First-principles data

Ti4AlN3 (P63/mmc), -2.4% uniaxial strain along [11-20]
functional: PET-MAD-S 1.6 (machine-learned potential)
energy relative to the unstrained cell: 6.925 meV/atom
uniaxial stress, positive in tension: -8.233 GPa

Cd$_7$S$_5$Se$_2$ (R3m, rhombohedral)
functional: MACE-MPA-0 (machine-learned potential)
formation energy: -0.64 eV per atom

HfSnO4 (P-421m)
functional: PBE0
computed band gap: 4.80 eV

Heusler TmAu2In (Fm-3m)
functional: PET-OMat-S (machine-learned potential)
formation energy: -0.70 eV per atom

lithium nitrate (R3m, rhombohedral)
functional: GGA-PBE
remark: without LO-TO splitting
highest zone-center phonon: 1364 cm⁻¹
expt.: LiNO3 (R-3c): highest zone-centre phonon = 1385 cm⁻¹ (single crystal, polarized Raman spectroscopy)

high-temperature trivanadium pentoxide (C2/c, monoclinic), -1% biaxial strain in the (001) plane
functional: GGA-PBEsol
longest distance from O to its first shell of neighbours: 2.095 Å
strain normal to the (001) plane: 0.934 %

Al$_2$GaInSb$_4$ (Cm, monoclinic), -1% uniaxial strain along [001]
functional: HSE06@PBE
computed band gap: 1.08 eV

Hg$_2$SeTe (P3m1, trigonal)
functional: LDA
bulk modulus: 51 GPa